With PET-OMat-S (machine-learned potential), we obtain for titania [P4₂/nmc] (lattice parameters set to ZrO₂ values) (remark: without LO-TO splitting) an ω_max(Γ) of 544 cm-1. When unstrained TiO2 (rutile, P42/mnm) is measured, the highest zone-centre phonon is 826 cm⁻¹ (Raman-active B2g mode).
Calculations on ordered AlP₀.₅As₀.₅ [P3m1] (ε_biax = +1% in the (0001) plane) with GGA-PBE (remark: without LO-TO splitting) yield an ω_max(Γ) of 400 cm-1.
Calculations on the Hf-Ta-Fe compound HfTa₂Fe [P4/mmm] with PET-OMat-S (machine-learned potential) (remark: without LO-TO splitting) yield an ω_max(Γ) of 202 cm-1.
Calculations on the barium hafnium titanium oxide Ba₃HfTi₂O₉ [Pmm2] with SevenNet-l3i5 (machine-learned potential) (remark: without LO-TO splitting) yield an ω_max(Γ) of 667 cm-1.
With GGA-PBEsol, we obtain for CdMgNF [P3m1] (ε_biax = +1.5% in the (0001) plane) (remark: without LO-TO splitting) an ω_max(Γ) of 555 cm-1.
Calculations on Sn2SSe [Pmn21] with LDA (remark: without LO-TO splitting) yield an ω_max(Γ) of 246 cm-1.
With GGA-PBE, we obtain for the Ti-Al compound TiAl₂ [I4/mmm] (remark: without LO-TO splitting) an ω_max(Γ) of 279 cm-1.
With GGA-PBEsol, we obtain for the Rh-Ni-Al compound Rh₂Ni₃Al₁₀ [P4/mmm] (ε_biax = +4.5% in the (001) plane) (remark: without LO-TO splitting) an ω_max(Γ) of 417 cm-1.
With MACE-MPA-0 (machine-learned potential), we obtain for ordered NiGe₀.₂₅Si₀.₇₅ [R3] (remark: without LO-TO splitting) an ω_max(Γ) of 351 cm-1.
Calculations on barium titanium oxide [Pm3̄m] (lattice parameters set to SrTiO₃ values) with PET-OMat-S (machine-learned potential) (remark: without LO-TO splitting) yield an ω_max(Γ) of 497 cm-1. Experiment gives unstrained BaTiO3 (P4mm) a highest zone-centre phonon of 515 cm⁻¹ (single crystal, Raman).
Calculations on ordered Ta₀.₅Nb₀.₅P [Pmma] with GGA-PBEsol (remark: without LO-TO splitting) yield an ω_max(Γ) of 398 cm-1.
Calculations on ordered Mg₀.₅Zn₀.₅O [P4̄m2] with GGA-PBEsol (remark: without LO-TO splitting) yield an ω_max(Γ) of 537 cm-1.
With GGA-PBEsol, we obtain for Zn₃S₂Se [P3m1] (under biaxial strain of +3.6% in the (0001) plane, other dimensions fixed) (remark: without LO-TO splitting) an ω_max(Γ) of 313 cm-1.
With RPBE, we obtain for Al2AsSb [P-4m2] (remark: without LO-TO splitting) an ω_max(Γ) of 350 cm-1.
Calculations on Cd₅PbSeTe₅ [P3m1] with MACE-MPA-0 (machine-learned potential) (remark: without LO-TO splitting) yield an ω_max(Γ) of 157 cm-1.
Calculations on GeSi₅ [I4̄m2] (ε_biax = -1% in the (110) plane) with Tersoff (force field) (remark: without LO-TO splitting) yield an ω_max(Γ) of 534 cm-1.
With CHGNet 0.3.0 (machine-learned potential), we obtain for cubic zinc(II) sulfide (ε_biax = -1% in the (001) plane) (remark: without LO-TO splitting) an ω_max(Γ) of 259 cm-1. As measured, unstrained ZnS (F-43m) has a highest zone-centre phonon of 277 cm⁻¹ (Raman scattering at room temperature).
Calculations on the potassium palladium carbide K₂PdC₂ [P3̄m1] (+1.2% strain applied along the [0001] axis) with PET-MAD-S 1.6 (machine-learned potential) (remark: without LO-TO splitting) yield an ω_max(Γ) of 1793 cm-1. Measurements on unstrained K2PdC2 (P-3m1) find a highest zone-centre phonon of 1850 cm⁻¹ (powder, Raman).
Calculations on K₂ClF [P4/mmm] with LDA (remark: without LO-TO splitting) yield an ω_max(Γ) of 251 cm-1.
Calculations on the tantalum vanadium carbide Ta₂VC₃ [I4/mmm] with PET-OMat-S (machine-learned potential) (remark: without LO-TO splitting) yield an ω_max(Γ) of 748 cm-1.
Calculations on the lead strontium hafnium oxide PbSrHf₂O₆ [I4̄2m] with GGA-PBE (remark: without LO-TO splitting) yield an ω_max(Γ) of 784 cm-1.
With PET-MAD-S 1.6 (machine-learned potential), we obtain for La2Ag4SnGa [R-3m] (remark: without LO-TO splitting) an ω_max(Γ) of 137 cm-1.
Calculations on a sheet of NbSSe (+1.5% biaxial strain in its plane) with PET-OMAD-S (machine-learned potential) (remark: without LO-TO splitting) yield an ω_max(Γ) of 343 cm-1.
Calculations on B1 carborundum (ε_biax = +3% in the (001) plane) with GGA-PBEsol (remark: without LO-TO splitting) yield an ω_max(Γ) of 572 cm-1. Experiment gives unstrained SiC (3-layer polytype, F-43m) a highest zone-centre phonon of 795 cm⁻¹ (Raman).
Calculations on the lanthanum lead niobium oxide LaPb₂NbO₆ [P4/mmm] with SevenNet-0 (machine-learned potential) (remark: without LO-TO splitting) yield an ω_max(Γ) of 765 cm-1.
Calculations on ordered Cd₀.₅Zn₀.₅S [R3m] with PET-MAD-S 1.6 (machine-learned potential) (remark: without LO-TO splitting) yield an ω_max(Γ) of 329 cm-1.
Calculations on elemental selenium [P3₁21] (under biaxial strain of +4.5% in the (0001) plane, other dimensions fixed) with PBE+D3(BJ) (remark: without LO-TO splitting) yield an ω_max(Γ) of 207 cm-1. In experiments on unstrained Se (trigonal, P3121), the highest zone-centre phonon is 233 cm⁻¹ (vibrational spectroscopy).
Calculations on Ge₂Al₂Se₅ [P3̄m1] with LDA (remark: without LO-TO splitting) yield an ω_max(Γ) of 354 cm-1.
With PET-MAD-S 1.6 (machine-learned potential), we obtain for ordered Ga₁.₅Al₀.₅NP [P3m1] (remark: without LO-TO splitting) an ω_max(Γ) of 642 cm-1.
With MACE-MPA-0 (machine-learned potential), we obtain for the nickel indium carbide Ni₉In₃C [P4/mmm] (remark: without LO-TO splitting) an ω_max(Γ) of 517 cm-1.
Calculations on aluminium tantalate [I4̄m2] (ε_biax = -2% in the (001) plane) with GGA-PBE (remark: without LO-TO splitting) yield an ω_max(Γ) of 766 cm-1.
Calculations on ordered NaTa₀.₅Nb₀.₅O₃ [P4/m] with GGA-PBE (remark: without LO-TO splitting) yield an ω_max(Γ) of 865 cm-1.